First-principles data

Within r2SCAN meta-GGA, rock salt LiBr in Fm-3m, no. 225 is found to have a melting point of 697.2 K. Measurements on LiBr (Fm-3m) find a melting point of 547 °C (cubic).
Within r2SCAN meta-GGA, rock-salt PbTe in Fm-3m is found to have a melting point of 1233 K. When it is measured, the melting point is 1197 K (CRC Handbook value).
Within r2SCAN meta-GGA, cubic GaSb is found to have a melting point of 1090 K. Experiment gives it a melting point of 712 °C, or 985 K (cubic).
InI in Cmcm, no. 63 was studied in r2SCAN meta-GGA, where its melting point equals 465.6 K. As measured, InI (Cmcm) has a melting point of 364.4 °C.
CsCl-type CsI (pressurized to 1.5 GPa) was studied in r2SCAN meta-GGA, where its melting point equals 1389 K. Measurements on CsI (simple cubic, Pm-3m) at ambient pressure find a melting point of 621 °C, or 894 K.
Within r2SCAN meta-GGA, rock salt BaS (pressurized to 0.5 GPa) is found to have a melting point of 2450 K. Experimentally, BaS (Fm-3m) at ambient pressure has a melting point of 2500 K (CRC Handbook value).
Within r2SCAN meta-GGA, rock salt SrSe is found to have a melting point of 2444 K. In the lab, it shows a melting point of 1873 K (phase diagram).
Within r2SCAN meta-GGA, NaCl-type NaI is found to have a melting point of 839.5 K. In experiments on it, the melting point is 933 K (NaCl type).
Within r2SCAN meta-GGA, rock salt CaS is found to have a melting point of 2672 K. Measurements on it find a melting point of 2525 °C (cubic).